Computed values

compound & symmetry & system & functional & remark & result & observed \\
\hline
ilmenite ZnSnO3 & - & - & DFT (LDA) & - & calculated widest gap near the Fermi level 1.378 eV; calculated gap between filled and empty levels 1.378 eV & band gap 3.7 eV (powder, optical absorption) \\
NpH2 & Fm-3m & (111) surface, 8.9 Å film & PBEsol+SOC & not the ground state; doubtful: differences from other cells or methods may come from unequal k-meshes, smearings or other settings & surface energy 1.17 J/m2 & - \\
cubic CrS2 & No. 205 & - & HSEsol & - & largest spin moment on one atom 2.945 μB & - \\
monoclinic LaAgSeTe & No. 14 & substitutional sulfur impurity at the tellurium site, substitution level 1/8 & r²SCAN+rVV10+SOC & doubtful: it includes the strain energy of another functional's geometry & substitution energy -0.44 eV & - \\
baddeleyite-type TiO2 & P21/c & - & DFT-HSE06 & - & calculated widest gap near the Fermi level 3.931 eV; calculated gap between filled and empty levels 3.931 eV & TiO2 (tetragonal): band gap 3.1 eV \\
tetragonal Nb5Te4 & No. 87 & substitutional rhenium impurity at the niobium site (12-fold site), substitution level 1/25 & DFT-PBEsol & - & substitution energy 1.46 eV & - \\
orthorhombic ordered Hg0.2Zn0.8Te & No. 44 & (100) facet, 6.5 Å thick layer & HSE03 & - & calculated band gap 2.16 eV & - \\
monoclinic NbW3S6Te2 & No. 8 & neutral sulfur vacancy (site 3 of 6), 24-atom simulation cell & HSE06+D3(BJ) & doubtful: the average over energy may be far from the value at the Fermi level itself, and can even change the other way & density of states within about 0.4 eV of the Fermi level 0.097 states/eV per atom & - \\